DFT results

At the r2SCAN meta-GGA level, orthorhombic Hf3Nb5C2N6 [Amm2] shows a density of states N(E) averaged over approximately EF ± 0.4 eV of 0.314 states/eV per atom.
According to GFN1-xTB (tight binding), a two-dimensional (2D) nanosheet of Pt3TeSSe4 (+1.6% uniaxial strain along the shortest lattice vector, other dimensions fixed) has a strain energy of 1.519 meV per atom and an in-plane uniaxial stress (+ tensile, − compressive) of 0.760 N/m.
According to DFT-LDA, Sc2GaAlO6 [P-6m2] (at 4 GPa) has a lattice constant a of 3.208 angstrom, a unit-cell edge length c of 11.42 angstrom, a crystal density of 4.612 g/cm3, an average nearest-neighbor distance of 1.909 angstrom, a smallest first-neighbour distance of oxygen of 1.829 angstrom and a longest O–neighbour distance in the first coordination sphere of 2.095 angstrom.
According to PET-OMat-S (machine-learned potential), orthorhombic Rb2Se5 [P212121] has an atomic volume of 36.4 Å³ per atom. Measurements on it find a volume of 32.22 Å³/atom (diffraction).